{"formula": "S6 Se2 Sn3 W1", "sg": "No. 156", "xc": "rVV10", "E_form [eV per atom]": -0.39}
{"formula": "Ag3 Al3 Ti2", "sg": "No. 6", "xc": "HSE", "calculated energy gap [eV]": 0.00}
{"formula": "ordered Cd0.5Hg0.5Be2S3", "sg": "No. 156", "xc": "PET-OMat-S (machine-learned potential)", "Voigt–Reuss–Hill shear modulus [GPa]": 24.13, "polycrystalline Young's modulus (Hill) [GPa]": 64.96, "single-crystal elastic constant C11 [GPa]": 106.5, "single-crystal elastic constant C12 [GPa]": 41.17, "single-crystal elastic constant C13 [GPa]": 43.79, "single-crystal elastic constant C33 [GPa]": 180.9}
{"formula": "Se1 Sn1", "sg": "No. 186", "xc": "r2SCAN+rVV10", "mean atomic volume [Å³/atom]": 28.8, "expt.": "Se1 Sn1 (Fm-3m): volume 27.27 Å³/atom (diffraction)"}